DFT results

Crystal; Space group; System; experiment; Method; Remark; Result
MoSn3; P42/mnm; -; -; DFT (PBEsol); -; "shear modulus 43 GPa; Young's modulus 112 GPa"
Zr₄VMo₁₂SbO₄₈; P3; -; -; r2SCAN+rVV10; -; energy of formation -2.35 eV per atom
K₆PdAs₂; R-3m; -; -; HSE06 hybrid DFT; -; computed band gap 0.45 eV
tetragonal LaOF; P4/nmm; -; LaOF (R-3m): formation enthalpy -1211 kJ/mol (powder, 298 K, oxide melt drop solution calorimetry); r2SCAN meta-GGA; -; energy of formation -4.16 eV per atom
ZnSe2; P42/m; -; -; r2SCAN+rVV10; -; "density 4.86 g/cm³; energy above competing phases 162 meV/atom; cohesive energy 2.75 eV/atom"
MnFe₅Si₄; C2/m; (101) surface; -; r2SCAN meta-GGA; -; work function 4.63 eV
La₂Be₂O₅ (lanthanum beryllate); C2/c; (11-2) surface; -; r2SCAN meta-GGA; -; ionization potential 5.63 eV
2H-silicon carbide; -; -; -; the study of doping limits (r2SCAN, against HSE06's band edges); -; "n-type doping limit below the conduction-band bottom -1.14 eV; p-type doping limit above the valence-band top -0.79 eV"
Pd₅Tl₃; C2/c; (31-1) surface; -; r2SCAN meta-GGA; -; work function 4.21 eV
Fe2VSi; Fm-3m; -; -; r2SCAN meta-GGA; -; "gain of a non-collinear order over the lowest collinear one 0.0 meV per magnetic atom; gain of a non-collinear order with the crystal held 0.0 meV per magnetic atom; gain of a non-coplanar order over the lowest flat or collinear one 0.0 meV per magnetic atom; gain of the lowest order found, collinear or not, over the try's own 0.0 meV per magnetic atom; net moment per magnetic atom with spins free to turn 0.00 μB; magnetisation with spins free to turn 0.00 T"
ilmenite-type magnesium metastannate; R-3; -; -; r2SCAN meta-GGA; -; volume 11.3 Å³ per atom
AlTi₄N₃; P6₃/mmc; -; shear modulus 127 GPa (polycrystal, 295 K, ultrasonic pulse-echo), Young's modulus 310 GPa (polycrystal, under 1 vol% TiN); r2SCAN meta-GGA; -; "shear modulus 164 GPa; Young's modulus 391 GPa"
YVRu₂; Fm-3m; -; -; r2SCAN meta-GGA; -; "density 8.80 g/cm³; energy above competing phases 191 meV/atom; cohesive energy 5.50 eV/atom; states at Fermi level 0.32 per eV per atom"
MgSiB₂; P4₂/mmc; -; -; r2SCAN meta-GGA; -; net moment 0.00 μB per atom
Co₇Ge₂; P-3m1; -; -; r2SCAN meta-GGA; -; volume 11.3 Å³ per atom
NaBi7Cu7RuO8Se8; Pm; -; -; r2SCAN meta-GGA; -; computed band gap 0.22 eV
Ga₂SeS; P6₃mc; (10-17) surface; -; r2SCAN+rVV10; perhaps lowered by a distortion; surface energy 0.75 J/m²
BaSr₂SiO₅; I4/mcm; -; -; HSE06 hybrid DFT; -; computed least direct gap 5.43 eV
Ta3CuC2S2; R-3m; -; -; r2SCAN meta-GGA; -; energy of formation -0.71 eV per atom
Cs₂K₂Mg₃F₁₀; Cmce; -; -; r2SCAN+rVV10; -; "density 3.71 g/cm³; energy above competing phases 48 meV/atom; cohesive energy 4.53 eV/atom"
Hg(UO₂)₂(SeO₄)₃; P-1; -; -; r2SCAN+rVV10; -; volume 15.1 Å³ per atom
1T-TiSeS; -; (0001) surface, sites: 1; -; RPA, on RPBE's structures; -; adsorption energy of H in the RPA 0.37 eV
MgSc2Se4; Cmcm; -; -; r2SCAN meta-GGA; -; "shear modulus 19 GPa; Young's modulus 52 GPa"
ZnMoS₄; I-4; -; -; vdW-DF3-opt2; -; volume 23.2 Å³ per atom
YFe₄Pt₂; P4₂/mnm; (100) surface; -; r2SCAN meta-GGA; -; work function 3.37 eV
Sr₈Ru₁₅As₁₆; P-4m2; -; -; r2SCAN meta-GGA; -; "shear modulus 42 GPa; Young's modulus 106 GPa"
Mg₃NiSbTe₂; R3m; (11-20) surface; -; r2SCAN meta-GGA; on (11−20), with the saddle 0.45 eV below the gas; barrier to splitting gaseous H2 in r2SCAN 0 eV
TbNiRhAs₂; P4/nmm; (112) surface; -; RPBE; -; adsorption energy of whole CO2 in RPBE -0.48 eV
Co₂AlGe; Pmma; -; -; r2SCAN meta-GGA; -; net moment 0.34 μB per atom
LaCoSn2; Cmcm; -; -; r2SCAN meta-GGA; -; "density 7.57 g/cm³; energy above competing phases 25 meV/atom; cohesive energy 4.31 eV/atom; states at Fermi level 0.23 per eV per atom"
Ga₁₂Sn₅SiO₃₀; Amm2; -; -; r2SCANh; -; "density 5.80 g/cm³; energy above competing phases 91 meV/atom"
Na₂HfGeO₅; Cmc2₁; start: r²SCAN; -; G0W0 from r2SCAN; -; "least direct gap by G0W0 from r2SCAN 6.01 eV; excess of the least direct gap over the band gap by G0W0 from r2SCAN 0.03 eV"